DFT results

[SevenNet-0 (machine-learned potential)] RbZn2BO3Cl2 in R32: average volume per atom = 22.5 A^3/atom
[PBE+SOC] EuGe2-type CaSi2 in P-3m1, #164: average DOS within approximately ±0.2 eV of the Fermi level = 0.195 states/eV per atom, mean Fermi velocity ⟨v_F⟩ = 6.476 10⁵ m/s
[HSE] In2GaN3 (indium gallium nitride) in P3m1, #156: theoretical minimum direct band gap = 0.879 eV
[GGA-PBE] Hf2TiSiO8 in Cmm2, +2% biaxial strain in the (100) plane, other dimensions held: mean NN distance = 1.930 Å, shortest bond length from Si to its first coordination sphere = 1.813 Å, first-shell Si bond distance (max.) = 1.988 Å
[PBE+D3(BJ)] Al4Te2SeS in P3m1, #156: average volume per atom = 26.6 A^3/atom
[PET-OMAD-S (machine-learned potential)] NbSnC2 (niobium tin carbide) in R3m, #160: bulk modulus K = 158 GPa
[SCAN] MoSSe in P-6m2, #187, -2.4% uniaxial strain along [1-100]: theoretical E_g = 0.89 eV; vs experiment: MoSSe (Janus 1H monolayer, P3m1): optical gap = 1.75 eV (monolayer, 77 K, photoluminescence)
[GGA-PBEsol] C3Sn in R3m, #160 (remark: doubtful: it includes the strain energy of another functional's geometry): ΔH_f = 1.50 eV per atom
[GGA-PBE] AlN (aluminum nitride) in F-43m, #216, +2% biaxial strain in the (111) plane: hole effective mass (harmonic mean over directions) = 0.631 m_e, strain energy per atom = 12.10 meV atom⁻¹, direction-averaged in-plane stress σ_ip (positive for tension) = 8.832 GPa
[HSE06@PBE] InBN2 in R3m: theoretical E_g = 1.80 eV
[rSCAN] intermetallic MoIr in P-6m2, #187: ΔH_f = -0.21 eV per atom
[r²SCAN+D3(BJ)] β-Hg2MoO4, +2.4% uniaxial strain along [001]: lattice parameter along the a axis = 5.105 Å, lattice parameter b = 8.918 Å, c = 11.10 Å, crystal density = 7.522 g/cm^3, mean NN distance = 1.891 Å, shortest bond length from Hg to its first coordination sphere = 2.174 Å; vs experiment: Hg2MoO4 (P21/c): a = 5.113, b = 9.018, c = 10.86 Å (diffraction, on the paper's own axes)